| Compound | Symmetry | Theory | Computed bandgap [eV] | experimental value |
|---|---|---|---|---|
| tetragonal GaBN2 | I-42d | HSE06 | 4.2 | - |
| trigonal zinc iodate | P3 | r2SCAN+rVV10 | 3.6 | Zn(IO3)2 (P21): optical gap 3.9 eV (at room temperature, by optical absorption) |
| tetragonal Th2Sb2AsS | P4mm | PBEsol | 0.0 | - |
| trigonal KIrSeS | P3m1 | HSE06 | 2.2 | - |
| RbKPdTe2 | Pmmn | HSE06 | 1.0 | - |
| orthorhombic sodium magnesium hydride | Pnma | HSE06 | 4.6 | - |
| orthorhombic titanyl chloride | Imm2 | r2SCAN+rVV10 | 2.2 | - |
| K2Bi2Ta2WO12 | Ama2 | r2SCAN | 2.5 | - |
| CsLa(CN2)2 | R-3m | r2SCAN | 3.4 | - |
| tetragonal MgIn2 | I4/mmm | r2SCAN | 0.0 | - |
| rhombohedral Li3Al2Nb3O12 | R-3 | HSE06 | 4.2 | - |
| monoclinic NH4OF5 | C2 | HSE06 | 5.4 | - |
| tetragonal LiCa2NTe | P4/mmm | HSE06 | 1.3 | - |
| trigonal LiMg4Sn2B6 | P-3m1 | r2SCAN+rVV10 | 0.0 | - |
| tetragonal TlAgBe2Te4 | I-4 | HSE06 | 0.7 | - |
| tetragonal Au3TaTe4 | I-42m | HSE06 | 0.1 | - |